Computed values

Cd5SSe4 (I-4), neutral Cd vacancy (next to 1 S and 3 Se), 30-atom cell by DFT-PBEsol → calculated largest E$_g$ near the Fermi energy 0.744 eV, calculated HOMO-LUMO gap 0.000 eV
In$_3$GaSe$_3$S, two-dimensional crystal by hybrid DFT (HSE06) → calculated largest E$_g$ near the Fermi energy 2.332 eV, calculated HOMO-LUMO gap 2.332 eV
Rb$_4$AuICl$_2$ (P2/m) by PBE0 → calculated largest E$_g$ near the Fermi energy 4.494 eV, calculated HOMO-LUMO gap 4.494 eV
zinc-blende CdS (F$\bar{4}$3m) by B3PW91 → calculated largest E$_g$ near the Fermi energy 2.401 eV, calculated HOMO-LUMO gap 2.401 eV; vs measured: band gap 2.4 eV (zincblende, 300 K, direct)
ZrVO$_4$ (C2/m), point defect F$_{O}$ (site 2 of 4), dopant: F, 6.25% by r2SCAN+D3(BJ) (remark: doubtful) → calculated largest E$_g$ near the Fermi energy 1.869 eV
BaLaNO (Pmc2$_1$), point defect V$_{O}$[0], 32-atom simulation cell by r2SCAN0 → calculated largest E$_g$ near the Fermi energy 1.772 eV, calculated HOMO-LUMO gap 1.772 eV
ZnSnPSb (Cc), Si substituting for P, 10% Si by hybrid DFT (HSE06) → calculated largest E$_g$ near the Fermi energy 0.850 eV, calculated HOMO-LUMO gap 0.000 eV
Al$_3$P$_2$Sb (P$\bar{4}$m2), point defect As$_{P}$ (site 1 of 2), 1 of 16 replaced by PBE0-1/3 → calculated largest E$_g$ near the Fermi energy 2.396 eV, calculated HOMO-LUMO gap 2.396 eV
Ca$_2$MnSnSe$_4$ (P2/m) by DD-RSH-CAM → calculated largest E$_g$ near the Fermi energy 1.975 eV, calculated HOMO-LUMO gap 1.975 eV, maximum local spin moment 4.670 Bohr magnetons
SbTe (P$\bar{3}$m1) by B1WC (remark: doubtful) → calculated largest E$_g$ near the Fermi energy 0.441 eV, calculated HOMO-LUMO gap 0.441 eV
In5Ga3Te4Se4 (Cm), neutral In vacancy (site 5 of 5), 48-atom cell by HISS → calculated largest E$_g$ near the Fermi energy 0.725 eV, maximum local spin moment 0.270 Bohr magnetons
rock-salt InN (Fm$\bar{3}$m), point defect Fe$_{In}$, 1 of 16 replaced by GW (G₀W₀@r2SCAN) → calculated largest E$_g$ near the Fermi energy 0.438 eV, calculated HOMO-LUMO gap 0.438 eV; vs measured: undoped InN (P63mc): band gap 0.7 eV (photoluminescence)
SrLaAgS$_2$Te (Cmcm), point defect Te$_{i}$[0], 36-atom simulation cell by r2SCAN+rVV10 → calculated largest E$_g$ near the Fermi energy 1.407 eV, calculated HOMO-LUMO gap 1.407 eV
BaSr$_3$Zr$_4$O$_{12}$ (Pm) by HISS → calculated largest E$_g$ near the Fermi energy 5.955 eV, calculated HOMO-LUMO gap 5.955 eV
Sr$_3$SbBr$_3$ (Pm$\bar{3}$m), point defect V$_{Sb}$[0], 28-atom simulation cell by r2SCAN+D3(BJ) → calculated largest E$_g$ near the Fermi energy 1.204 eV, calculated HOMO-LUMO gap 0.000 eV
Cs4SSe (R-3m), P substituting for S, 1 in 4 by hybrid DFT (HSE06) → calculated largest E$_g$ near the Fermi energy 1.369 eV, calculated HOMO-LUMO gap 1.369 eV, total spin moment per cell 1 Bohr magnetons, maximum local spin moment 0.323 Bohr magnetons
In$_2$PbBr$_6$ (R3), point defect V$_{In}$[0] (site 1 of 2), 36-atom simulation cell by hybrid DFT (HSE06) → calculated largest E$_g$ near the Fermi energy 0.991 eV, calculated HOMO-LUMO gap 0.000 eV
α-B by WC → calculated largest E$_g$ near the Fermi energy 1.499 eV, calculated HOMO-LUMO gap 1.499 eV; vs measured: B (phase not stated): band gap 1.55 eV (298 K)
SrAgCrSe$_3$ (P2$_1$/m), point defect Cu$_{Ag}$, 1 of 4 replaced by B3LYP → calculated largest E$_g$ near the Fermi energy 1.382 eV, calculated HOMO-LUMO gap 1.382 eV, total spin moment per cell 12 Bohr magnetons, maximum local spin moment 3.112 Bohr magnetons
TiVCl$_6$ (C2/m), point defect Mn$_{V}$, 1 of 4 replaced by HSE03 → calculated largest E$_g$ near the Fermi energy 1.082 eV, calculated HOMO-LUMO gap 1.082 eV, total spin moment per cell 2 Bohr magnetons, maximum local spin moment 4.539 Bohr magnetons
AgNCO (Cmcm), Sc substituting for Ag, 8.33% Sc by rVV10 → calculated largest E$_g$ near the Fermi energy 1.361 eV, calculated HOMO-LUMO gap 0.000 eV; vs measured: undoped AgNCO (Cmcm): optical gap 4.0 eV (optical)
CuZn$_2$AlS$_4$ (I$\bar{4}$2m), point defect Ge$_{Al}$, 1 of 5 replaced by hybrid DFT (HSE06) (remark: doubtful) → calculated largest E$_g$ near the Fermi energy 1.163 eV
Ag$_2$CdSnTe$_4$ (I$\bar{4}$2m), point defect I$_{Te}$, 1 of 16 replaced by hybrid DFT (HSE06) → calculated largest E$_g$ near the Fermi energy 0.394 eV, calculated HOMO-LUMO gap 0.000 eV
trirutile-type MgTa$_2$O$_6$, point defect As$_{O}$ (site 2 of 2), 1 of 24 replaced by hybrid DFT (HSE06) → calculated largest E$_g$ near the Fermi energy 1.687 eV, calculated HOMO-LUMO gap 1.687 eV, total spin moment per cell 1 Bohr magnetons, maximum local spin moment 0.425 Bohr magnetons; vs measured: MgTa2O6 (P42/mnm): optical gap 4.28 eV (at an unstated temperature, from the absorption edge in transmission, on a single crystal)